Q: What does HSE06 give for La3PAs2 in Immm, orthorhombic (remark: doubtful: the gap is so narrow that the bands may be crossed or inverted)?
A: The calculated minimum direct band gap is 0.475 eV.

Q: What does RS-DDH give for CdIn2SnO6 in R3, rhombohedral (uniaxial ε_[1-100] = +3%, ε_⊥ = 0)?
A: The calculated minimum direct band gap is 2.843 eV.

Q: What does HSE06 give for ScAlN2 in P2/m, monoclinic?
A: The calculated minimum direct band gap is 1.913 eV.

Task: estimate the optPBE-vdW result for Cd2SSe in R3m, rhombohedral.
Answer: calculated minimum direct band gap 0.542 eV

Task: estimate the GLLB-SC result for SrPbSn2O6 in R3 (+0.8% uniaxial strain along [0001]).
Answer: calculated minimum direct band gap 4.612 eV

Task: estimate the rVV10 result for PdTeO3 in P21/m, monoclinic ((001) biaxial strain, ε = -0.5%).
Answer: calculated minimum direct band gap 0.827 eV

Task: estimate the EV93 result for MgGeSnS3 in P3m1, trigonal.
Answer: calculated minimum direct band gap 0.705 eV

Task: estimate the TASK result for Ag2GaBSSe3 in P1, triclinic (under biaxial strain of +2% in the (001) plane, other dimensions fixed).
Answer: calculated minimum direct band gap 2.103 eV

Task: estimate the HSE06 result for Al2BP3 in I-4m2, tetragonal (+2.25% [110]/[001] shear strain).
Answer: calculated minimum direct band gap 1.877 eV

As measured, unstrained TeO2 (alpha-TeO2 (paratellurite), P41212) has a smallest direct gap of 3.79 eV (powder, diffuse reflectance spectroscopy).
Q: What does HSEsol give for tellurium dioxide in Fdd2, orthorhombic (uniaxially strained by -1% along [010])?
A: The calculated minimum direct band gap is 5.278 eV.

Q: What does PBEsol give for Rb3K3OTe2 in Fmm2, orthorhombic?
A: The calculated minimum direct band gap is 1.387 eV.

Q: What does PBEsol give for lead dioxide in I41/amd, tetragonal ((100) biaxial strain, ε = -3%) (remark: doubtful: the gap is so narrow that the bands may be crossed or inverted)?
A: The calculated minimum direct band gap is 0.468 eV.